DFT results

compound	symmetry	measured	method	result
body-centered cubic Na	-	shear modulus 2.53 GPa, Young's modulus 6.79 GPa (bcc), Poisson's ratio 0.32 (polycrystal), C11 7.3 GPa (300 K), C12 6.47 GPa (bcc, single crystal, 299 K)	revPBE+D3	rigidity modulus μ of the isotropic aggregate 3.45 GPa; orientation-averaged Young's modulus 9.15 GPa; ν_iso 0.327; elastic tensor component C11 10.2 GPa; elastic tensor component C12 8.1 GPa; elastic tensor component C13 8.1 GPa
rock-salt LaS	-	-	r2SCAN+D4	rigidity modulus μ of the isotropic aggregate 42.1 GPa; orientation-averaged Young's modulus 109 GPa; ν_iso 0.291; elastic tensor component C11 207 GPa; elastic tensor component C12 26.2 GPa; elastic tensor component C13 26.2 GPa
cubic NiO	-	shear modulus 84 GPa (298 K, fully dense), Young's modulus 220 GPa (298 K, fully dense), Poisson's ratio 0.28 (single crystal, 298 K), C11 334 GPa (read from graph), C12 125 GPa (NaCl-type, 296 K)	PBE	rigidity modulus μ of the isotropic aggregate 74.5 GPa; orientation-averaged Young's modulus 198 GPa; ν_iso 0.330; elastic tensor component C11 337 GPa; elastic tensor component C12 122 GPa; elastic tensor component C13 122 GPa
Be	P63/mmc	shear modulus 150 GPa (polycrystal), Young's modulus 303 GPa (298 K), Poisson's ratio 0.05 (293 K), C11 292 GPa (hcp, 298 K), C12 26.7 GPa (single crystal, 298 K, adiabatic), C13 14 GPa (hcp, single crystal, 298 K)	r2SCAN	rigidity modulus μ of the isotropic aggregate 167 GPa; orientation-averaged Young's modulus 346 GPa; ν_iso 0.0379; elastic tensor component C11 326 GPa; elastic tensor component C12 27.3 GPa; elastic tensor component C13 4.4 GPa
hedenbergite (FeCaSi2O6)	-	shear modulus 61 GPa (hedenbergite)	LAK	rigidity modulus μ of the isotropic aggregate 56.3 GPa; orientation-averaged Young's modulus 146 GPa; ν_iso 0.300; elastic tensor component C11 224 GPa; elastic tensor component C12 93.7 GPa; elastic tensor component C13 70.2 GPa
ZnBi2B2O7	Pba2	-	SCAN	rigidity modulus μ of the isotropic aggregate 49.1 GPa; orientation-averaged Young's modulus 128 GPa; ν_iso 0.300; elastic tensor component C11 180 GPa; elastic tensor component C12 69.5 GPa; elastic tensor component C13 75.0 GPa
rhombohedral Bi	-	shear modulus 12 GPa (cast), Young's modulus 33 GPa (rhomboedrisch), Poisson's ratio 0.33 (polycrystal, 295 K), C11 63.7 GPa (single crystal, 295 K), C12 24.5 GPa (4.2 K, ultrasonic pulse echo), C13 24.5 GPa (single crystal, 300 K)	LAK	rigidity modulus μ of the isotropic aggregate 8.64 GPa; orientation-averaged Young's modulus 22.6 GPa; ν_iso 0.311; elastic tensor component C11 52.8 GPa; elastic tensor component C12 17.4 GPa; elastic tensor component C13 13.2 GPa
zinc-blende InP	F-43m	shear modulus 33 GPa, Young's modulus 89 GPa, Poisson's ratio 0.369 (zincblende, 300 K, stress and strain within {111} plane; derived from measured elastic constants, ultrasonic wave velocity), C11 102.2 GPa (zinc-blende, single crystal, 298 K, average of three measurements, ultrasound velocity), C12 56.1 GPa (298 K)	optB86b-vdW	rigidity modulus μ of the isotropic aggregate 30.6 GPa; orientation-averaged Young's modulus 78.9 GPa; ν_iso 0.291; elastic tensor component C11 89.3 GPa; elastic tensor component C12 49.8 GPa; elastic tensor component C13 49.8 GPa
B2 CoTi	Pm-3m	shear modulus 54 GPa, Young's modulus 143 GPa, C11 203 GPa (rectangular parallelepiped resonance), C12 129 GPa (rectangular parallelepiped resonance)	optB86b-vdW	rigidity modulus μ of the isotropic aggregate 61.8 GPa; orientation-averaged Young's modulus 166 GPa; ν_iso 0.339; elastic tensor component C11 248 GPa; elastic tensor component C12 133 GPa; elastic tensor component C13 133 GPa
AlYO3	Pnma	-	r2SCAN	rigidity modulus μ of the isotropic aggregate 125 GPa; orientation-averaged Young's modulus 314 GPa; ν_iso 0.251; elastic tensor component C11 317 GPa; elastic tensor component C12 138 GPa; elastic tensor component C13 131 GPa
akimotoite (MgSiO3)	R-3	shear modulus 132 GPa (ilmenite, 298 K, Voigt-Reuss-Hill average), Poisson's ratio 0.24 (akimotoite), C11 472 GPa (ilmenite, single crystal), C12 168 GPa (ilmenite structure, 298 K), C13 70 GPa (ilmenite structure, 298 K); MgSiO3 (phase not stated): Young's modulus 90 GPa (ceramic)	r2SCAN+rVV10	rigidity modulus μ of the isotropic aggregate 137 GPa; orientation-averaged Young's modulus 338 GPa; ν_iso 0.239; elastic tensor component C11 470 GPa; elastic tensor component C12 154 GPa; elastic tensor component C13 84.9 GPa
dwornikite (NiSO4·H2O)	-	-	r2SCAN+rVV10	rigidity modulus μ of the isotropic aggregate 30.4 GPa; orientation-averaged Young's modulus 80.3 GPa; ν_iso 0.319; elastic tensor component C11 179 GPa; elastic tensor component C12 75.5 GPa; elastic tensor component C13 45.2 GPa
Al2MnO4 spinel	Fd-3m	shear modulus 88.7 GPa (single crystal, Brillouin scattering), C11 271.3 GPa (single crystal, Brillouin scattering), C12 164.8 GPa (single crystal, Brillouin scattering)	optB88-vdW	rigidity modulus μ of the isotropic aggregate 76.7 GPa; orientation-averaged Young's modulus 202 GPa; ν_iso 0.320; elastic tensor component C11 263 GPa; elastic tensor component C12 149 GPa; elastic tensor component C13 149 GPa
Cr2Ca3Si3O12 garnet	-	shear modulus 92 GPa (uvarovite garnet), C11 304 GPa (uvarovite, garnet, single crystal, 298 K), C12 91 GPa (uvarovite, garnet, single crystal, 298 K)	LAK	rigidity modulus μ of the isotropic aggregate 97.2 GPa; orientation-averaged Young's modulus 243 GPa; ν_iso 0.251; elastic tensor component C11 314 GPa; elastic tensor component C12 87.3 GPa; elastic tensor component C13 87.3 GPa
RhSb3	Im-3	-	HSE06+D3	rigidity modulus μ of the isotropic aggregate 67.6 GPa; orientation-averaged Young's modulus 170 GPa; ν_iso 0.257; elastic tensor component C11 229 GPa; elastic tensor component C12 60.2 GPa; elastic tensor component C13 60.2 GPa
chalcopyrite AlCuS2	-	-	r2SCAN	rigidity modulus μ of the isotropic aggregate 38.7 GPa; orientation-averaged Young's modulus 101 GPa; ν_iso 0.309; elastic tensor component C11 119 GPa; elastic tensor component C13 73.4 GPa; elastic tensor component C44 53.4 GPa